compound; space group; expt.; theory; computed bandgap [eV]
Ga₂Ge₂STe₂Zn; P-3m1, trigonal; -; hybrid DFT (HSE06); 1.35
CuNi40IrTe32; Pm; -; DFT (r2SCAN); 0.00
BiCuP2Se6; C2/c; BiCuP2Se6 (P-31c): band gap = 1.2 eV (powder, 295 K, diffuse reflectance); HSE06+D3; 1.83
F₈Mg₂NiO₆S₂; C2/m, monoclinic; -; hybrid DFT (HSE06); 2.44